Computed values

C10H8N2 (space group P21/c), +2% uniaxial strain along [001] / r²SCAN+D3(BJ) / mean electron mass: 4.24 electron masses
SnSi2O6 (space group C2) / rigid-ion Morse (force field) / volume: 14.8 Å³ per atom
TlNO2 (space group P3121), +2.4% biaxial strain in the (0001) plane, other dimensions held / optB88-vdW / calculated band gap: 1.76 eV
MnNiGa4 (space group P4/mmm, No. 123), in the unit cell of MnNiSi4 / WC / density of states within about 0.2 eV of the Fermi level: 0.401 states/eV per atom / spin polarisation near the Fermi level: -14.17 % / largest spin moment on one atom: 1.959 μB
ordered BeSn0.5Ge0.5P0.5As1.5 (space group P1, No. 1) / DFT (r2SCAN) / mean electron mass: 0.33 electron masses
C4H12P10S8 (space group P-1), at 2 GPa / HSE06+D3(BJ) / calculated band gap: 0.81 eV
FePd2Al3 (space group P4/mmm, No. 123) / DFT-PBEsol / density of states within about 0.2 eV of the Fermi level: 0.476 states/eV per atom / shear modulus (Hill average): 75.57 GPa / Young's modulus (Hill average): 198.6 GPa / elastic constant C11: 269.6 GPa / elastic constant C12: 116.7 GPa / elastic constant C13: 154.8 GPa
PbIn2Se2Te2 (space group I-4m2, No. 119) / DFT (r2SCAN) / density: 6.451 g/cm³ / mean distance to the nearest neighbour: 2.720 Å / lattice constant a: 6.289 Å / lattice constant c: 11.06 Å / mean distance from the Pb site to its 6 nearest neighbours: 3.075 Å
La2GeI2 (space group R-3m, No. 166), at a pressure of 6 GPa / rev-vdW-DF2 / volume: 32.0 Å³ per atom [expt.: La2GeI2 (R-3m) at ambient pressure: volume = 37.51 Å³/atom (diffraction)]
Cd2HgO3 (space group Imm2) / GAM / bulk modulus: 80 GPa
PtCuO4 (space group I41md) / DFT (r2SCAN) (remark: doubtful) / volume: 10.3 Å³ per atom
ZrVCu2Pb4 (space group P4mm) / HSE12s / net moment: 0.39 μB per atom